Computed values

Within PBEsol, GaNi3Pt2 [Cmmm, No. 65] is found to have a D(E) averaged from about 0.2 eV below to about 0.2 eV above E_F of 1.149 states/eV per atom.
Within MS-B86bl, Hf3PtSb2Zr3 [P-62m, No. 189] ((0001) plane strained biaxially by -1%) is found to have a D(E) averaged from about 0.2 eV below to about 0.2 eV above E_F of 0.648 states/eV per atom, an E_strain of 3.408 meV/atom and an avg. in-plane stress (+ = tension) of -2.353 GPa.
Within PBEsol, AgF6TlV [F-43m, No. 216] ((111) plane strained biaxially by -4.5%) (remark: doubtful: the average over energy may be far from the value at the Fermi level itself, and can even change the other way) is found to have a D(E) averaged from about 0.2 eV below to about 0.2 eV above E_F of 0.908 states/eV per atom.
Within r2SCAN, BaCu3O4 [Cmmm, No. 65] is found to have a D(E) averaged from about 0.2 eV below to about 0.2 eV above E_F of 0.385 states/eV per atom and a highest spin magnetic moment among all atomic sites of 0.000 μ_B.
Within v2-sregTM, Ag2PtSr [Cmcm, No. 63] (in the SrMg2Pt lattice) is found to have a D(E) averaged from about 0.2 eV below to about 0.2 eV above E_F of 0.348 states/eV per atom.
Within r2SCAN, TaPt2Ni [I-4m2] is found to have a D(E) averaged from about 0.2 eV below to about 0.2 eV above E_F of 0.357 states/eV per atom, an average Fermi velocity of 5.065 10⁵ m/s, a G_Hill of 104.3 GPa, a Hill-averaged Young's modulus of 277.4 GPa, an energy per atom referenced to the Pmmn structure of 65.25 meV/atom and a Hill-averaged Poisson ratio of 0.329.
Within LDA, W2Ru7Ir [P3m1] is found to have a D(E) averaged from about 0.2 eV below to about 0.2 eV above E_F of 0.836 states/eV per atom.
Within PBEsol+SOC, AlNbC2 [P4/mmm] is found to have a D(E) averaged from about 0.2 eV below to about 0.2 eV above E_F of 0.230 states/eV per atom and an average Fermi velocity of 4.824 10⁵ m/s.
Within TM, MnFeSe2 [P-4m2] (+1.5% uniaxial strain along [001]) is found to have a D(E) averaged from about 0.2 eV below to about 0.2 eV above E_F of 0.489 states/eV per atom, an average Fermi velocity of 3.473 10⁵ m/s, an electron spin polarization in an energy window around E_F of 36.50 % and a highest spin magnetic moment among all atomic sites of 2.173 μ_B.
Within r²SCAN+rVV10, NiSbSe4 [C2/m, No. 12] is found to have a D(E) averaged from about 0.2 eV below to about 0.2 eV above E_F of 0.609 states/eV per atom.
Sr2Pd3Sb4 [P-4m2] (on the lattice of Sr2Ni3Sb4) was studied in PBEsol, where its D(E) averaged from about 0.2 eV below to about 0.2 eV above E_F equals 0.337 states/eV per atom.
Within HSE12, CaP4Sr [C2, No. 5] (under 3 GPa) (remark: doubtful: the k-mesh, or the interpolation on it, may be too coarse) is found to have a D(E) averaged from about 0.2 eV below to about 0.2 eV above E_F of 0.144 states/eV per atom.
AsLu4Te3 [Cmmm, No. 65] (under 1 GPa) was studied in PBEsol, where its D(E) averaged from about 0.2 eV below to about 0.2 eV above E_F equals 0.385 states/eV per atom.
FeGa4Sc2Sn2 [I4/mmm, No. 139] was studied in LDA (remark: doubtful), where its D(E) averaged from about 0.2 eV below to about 0.2 eV above E_F equals 0.264 states/eV per atom.
Within LDA, AlPt7 [Fm-3m, No. 225] (in the Hg7Al lattice) is found to have a D(E) averaged from about 0.2 eV below to about 0.2 eV above E_F of 2.257 states/eV per atom.
Within r²SCAN+SOC, CaRh2S6 [P-31m, No. 162] (remark: doubtful: the average over energy may be far from the value at the Fermi level itself, and can even change the other way) is found to have a D(E) averaged from about 0.2 eV below to about 0.2 eV above E_F of 0.427 states/eV per atom.
Within HSE06, Co2Ni2Pt3 [I4mm, No. 107] (+2.4% strain applied along the [110] axis) is found to have a D(E) averaged from about 0.2 eV below to about 0.2 eV above E_F of 0.365 states/eV per atom, an electron spin polarization in an energy window around E_F of -30.37 %, a highest spin magnetic moment among all atomic sites of 2.466 μ_B, an E_strain of -6.637 meV/atom and a stress along the uniaxial loading direction (positive for tension) of 1.962 GPa.
Within PBEsol, CoFe3Pt2 [P2/m, No. 10] ((010) plane strained biaxially by -3.6%) is found to have a D(E) averaged from about 0.2 eV below to about 0.2 eV above E_F of 0.586 states/eV per atom, an electron spin polarization in an energy window around E_F of -40.58 %, a highest spin magnetic moment among all atomic sites of 2.765 μ_B and an avg. in-plane stress (+ = tension) of -14.34 GPa.
BaGe2 [P6/mmm, No. 191] was studied in HSE06, where its D(E) averaged from about 0.2 eV below to about 0.2 eV above E_F equals 0.389 states/eV per atom and its average Fermi velocity equals 6.690 10⁵ m/s.
GaHf2Mn3 [R-3m, No. 166] (under 5 GPa) was studied in HSE06, where its D(E) averaged from about 0.2 eV below to about 0.2 eV above E_F equals 0.491 states/eV per atom.
TaCu2 [Immm] was studied in r2SCAN (remark: doubtful), where its D(E) averaged from about 0.2 eV below to about 0.2 eV above E_F equals 0.317 states/eV per atom.
Zr3In2Ga [P4/mmm] (-2.25% uniaxial strain along [100]) was studied in PBEsol, where its D(E) averaged from about 0.2 eV below to about 0.2 eV above E_F equals 0.761 states/eV per atom, its E_strain equals 4.777 meV/atom and its stress along the uniaxial loading direction (positive for tension) equals -2.927 GPa.
rock-salt HfC [Fm-3m] was studied in LDA, where its D(E) averaged from about 0.2 eV below to about 0.2 eV above E_F equals 0.143 states/eV per atom, its G_Hill equals 200.8 GPa, its Hill-averaged Young's modulus equals 482.0 GPa, its elastic stiffness constant C11 equals 584.1 GPa, its elastic stiffness constant C12 equals 109.9 GPa and its elastic stiffness constant C44 equals 179.7 GPa. Experimentally, it has a shear modulus of 193 GPa (B1 NaCl), a Young's modulus of 410 GPa (ceramic), a C11 of 500 GPa, a C12 of 114 GPa (B1 NaCl, 298 K) and a C44 of 180 GPa.
Within rSCAN, CoRuAs [F-43m] is found to have a D(E) averaged from about 0.2 eV below to about 0.2 eV above E_F of 1.223 states/eV per atom, an average Fermi velocity of 3.683 10⁵ m/s, an electron spin polarization in an energy window around E_F of -51.16 % and a highest spin magnetic moment among all atomic sites of 0.631 μ_B.
Within r2SCAN, GeHf3Nb3Si2 [P-62m, No. 189] (in the Zr3Hf3GeSi2 lattice) is found to have a D(E) averaged from about 0.2 eV below to about 0.2 eV above E_F of 0.473 states/eV per atom.
Within HSEsol, CaFeP2Ru [I-4m2, No. 119] is found to have a D(E) averaged from about 0.2 eV below to about 0.2 eV above E_F of 0.224 states/eV per atom.
Cr2N4TiV [Pmmm, No. 47] (under 4 GPa) was studied in PBEsol (remark: doubtful), where its D(E) averaged from about 0.2 eV below to about 0.2 eV above E_F equals 0.496 states/eV per atom, its electron spin polarization in an energy window around E_F equals -11.18 % and its highest spin magnetic moment among all atomic sites equals 2.190 μ_B.
body-centered cubic Ge [Im-3m, No. 229] was studied in r2SCAN, where its D(E) averaged from about 0.2 eV below to about 0.2 eV above E_F equals 0.469 states/eV per atom and its average Fermi velocity equals 16.52 10⁵ m/s.
Within PBEsol, LaPd2Zr2 [I4/mmm, No. 139] is found to have a D(E) averaged from about 0.2 eV below to about 0.2 eV above E_F of 0.755 states/eV per atom.
Ba2GaSe [Cmcm, No. 63] (under +3% shear between [100] and [001]) was studied in r2SCAN, where its D(E) averaged from about 0.2 eV below to about 0.2 eV above E_F equals 0.619 states/eV per atom, its E_strain equals 2.769 meV/atom and its shear stress equals 0.795 GPa.
CoLaSi2 [Cmcm, No. 63] was studied in PBEsol, where its D(E) averaged from about 0.2 eV below to about 0.2 eV above E_F equals 0.614 states/eV per atom.
Within PBEsol, BaFGe [R-3m, No. 166] is found to have a D(E) averaged from about 0.2 eV below to about 0.2 eV above E_F of 0.117 states/eV per atom.